With PBE+SOC, we obtain for GaAlP2 [Pmc21] (+3.38% shear strain between [010] and [001]) a hole mass (harmonic mean over directions) of 0.348 m_e.
With DFT-LDA, we obtain for cubic GeTiO<sub>4</sub> [F-43m, no. 216] (fixed GeSiO<sub>4</sub> cell) (remark: doubtful) a hole mass (harmonic mean over directions) of 2.017 m_e.
With r²SCAN, we obtain for tetragonal BaPbHf<sub>2</sub>O<sub>6</sub> [P4/mmm, no. 123] (under biaxial strain of -2.4% in the (001) plane) a hole mass (harmonic mean over directions) of 0.530 m_e, an energy relative to the unstrained cell of 21.54 meV/atom and a mean in-plane stress, positive in tension of -10.56 GPa.
With r²SCAN, we obtain for tetragonal ScInN<sub>2</sub> [P4/mmm, no. 123] (remark: doubtful) a hole mass (harmonic mean over directions) of 0.535 m_e.
With r²SCAN, we obtain for rutile (TiO<sub>2</sub>) (under biaxial strain of -3% in the (001) plane) a hole mass (harmonic mean over directions) of 1.726 m_e, an energy relative to the unstrained cell of 24.70 meV/atom and a mean in-plane stress, positive in tension of -12.70 GPa. Experimentally, unstrained TiO2 (anatase, I41/amd) has a hole mass of 0.8 m_e (298 K).
With TPSS, we obtain for tetragonal ZrPCl [P-4m2, no. 115] (pressure: 0.5 GPa) a hole mass (harmonic mean over directions) of 0.815 m_e.
Calculations on monoclinic K<sub>2</sub>Na<sub>2</sub>H<sub>4</sub>SeS<sub>3</sub> [Cm, no. 8] (+4.5% shear, axes [100] and [010]) with DFT-LDA yield a hole mass (harmonic mean over directions) of 0.867 m_e.
Calculations on monoclinic GaAlO<sub>3</sub> (+1.5% [010] uniaxial strain) with GGA-PBEsol yield a hole mass (harmonic mean over directions) of 4.746 m_e.
Calculations on LaBiAl2O6 [P42/mcm] (-3% biaxial strain in the (001) plane, other dimensions held) with r²SCAN yield a hole mass (harmonic mean over directions) of 0.612 m_e, an energy relative to the unstrained cell of 32.42 meV/atom and a mean in-plane stress, positive in tension of -16.86 GPa.
With WC, we obtain for Ba2ZnS3 [Pnma] a hole mass (harmonic mean over directions) of 0.676 m_e.
Calculations on monoclinic In<sub>2</sub>Al<sub>2</sub>GaP<sub>5</sub> [C2, no. 5] with GGA-PBE yield a hole mass (harmonic mean over directions) of 0.245 m_e.
Calculations on orthorhombic HfO<sub>2</sub> [Pbcn, no. 60] (pressure: 6 GPa) with GGA-PBE (remark: doubtful) yield a hole mass (harmonic mean over directions) of 2.947 m_e.
With PBE+D3(BJ), we obtain for monoclinic Mo<sub>4</sub>S<sub>5</sub>Se<sub>3</sub> [Pm, no. 6] (under biaxial strain of -1.6% in the (001) plane) a hole mass (harmonic mean over directions) of 0.922 m_e, an energy relative to the unstrained cell of 8.022 meV/atom and a mean in-plane stress, positive in tension of -4.330 GPa.
Calculations on rhombohedral Mg<sub>2</sub>HfGeO<sub>6</sub> [R3, no. 146] with GGA-PBE (remark: doubtful) yield a hole mass (harmonic mean over directions) of 1.699 m_e.
With mBJ, we obtain for tetragonal PbTi<sub>2</sub>SnO<sub>6</sub> [P4/mmm, no. 123] a hole mass (harmonic mean over directions) of 0.521 m_e.
With LAK, we obtain for Rb2Ni3S4 [Fmmm] (-0.75% uniaxial strain along [010]) (remark: doubtful) a hole mass (harmonic mean over directions) of 1.857 m_e.
Calculations on YScO3 [P63/mmc] with GLLB-SC (remark: doubtful) yield a hole mass (harmonic mean over directions) of 1.710 m_e.
With GGA-PBEsol, we obtain for tetragonal HfSn<sub>3</sub>O<sub>8</sub> [I-42m, no. 121] (fixed HfZr<sub>3</sub>O<sub>8</sub> cell) (remark: doubtful) a hole mass (harmonic mean over directions) of 3.065 m_e.
With DFT-LDA, we obtain for tetragonal CaFCl [P4/nmm, no. 129] (+1.5% biaxial strain in (001), no Poisson relaxation) (remark: doubtful) a hole mass (harmonic mean over directions) of 1.375 m_e.
With GGA-PBE, we obtain for rhombohedral Mg<sub>2</sub>Zn<sub>5</sub>O<sub>7</sub> [R3m, no. 160] a hole mass (harmonic mean over directions) of 0.762 m_e.
With LDA (VWN), we obtain for monoclinic Pb<sub>4</sub>SSe<sub>2</sub>Te [C2/m, no. 12] (+1% [010] uniaxial strain) (remark: doubtful: the gap is so narrow that the bands may be inverted) a hole mass (harmonic mean over directions) of 0.109 m_e.
With mBJ, we obtain for orthorhombic KLaHf<sub>2</sub>O<sub>6</sub> [Amm2, no. 38] (pressure: 8 GPa) (remark: doubtful) a hole mass (harmonic mean over directions) of 1.918 m_e.
Calculations on monoclinic Sc<sub>5</sub>AlN<sub>6</sub> [P2/m, no. 10] with RPBE (remark: doubtful: the gap is so narrow that the bands may be inverted) yield a hole mass (harmonic mean over directions) of 0.354 m_e.
With PBE+rVV10L, we obtain for monoclinic As<sub>2</sub>S<sub>3</sub> [C2/m, no. 12] (fixed As<sub>2</sub>Se<sub>3</sub> cell) a hole mass (harmonic mean over directions) of 0.571 m_e.
With rev-vdW-DF2, we obtain for 4H-GaSe a hole mass (harmonic mean over directions) of 0.191 m_e. Experiment gives GaSe (P63mc) a hole mass of 1.17 m_e (film, 3 layers, in the basal plane, room-temperature ARPES).
Calculations on rhombohedral BiAlO<sub>3</sub> [R3m, no. 160] with WC yield a hole mass (harmonic mean over directions) of 2.164 m_e.
Calculations on trigonal Ce<sub>2</sub>SnO<sub>6</sub> [P-3m1, no. 164] with DFT-LDA (remark: doubtful) yield a hole mass (harmonic mean over directions) of 1.950 m_e.
With GLLB-SC, we obtain for Cd2ZnCl6 [P-3m1] (+3% uniaxial strain along [11-20]) (remark: doubtful) a hole mass (harmonic mean over directions) of 1.471 m_e.
With vdW-DF-C09, we obtain for orthorhombic Ga<sub>3</sub>Sc<sub>2</sub>Sb<sub>5</sub> [Imm2, no. 44] a hole mass (harmonic mean over directions) of 0.927 m_e.
With GGA-PBE, we obtain for monoclinic In<sub>4</sub>Ga<sub>3</sub>AlN<sub>8</sub> [Pm, no. 6] a hole mass (harmonic mean over directions) of 0.202 m_e.
Calculations on zincblende CdTe (pressure: 1 GPa) with GGA-PBEsol yield a hole mass (harmonic mean over directions) of 0.143 m_e. Measurements on CdTe (zincblende, F-43m) at ambient pressure find a hole mass of 0.66 m_e.
With r2SCAN+D3(BJ), we obtain for rhombohedral Mg<sub>2</sub>AsI [R3m, no. 160] (remark: doubtful) a hole mass (harmonic mean over directions) of 0.411 m_e.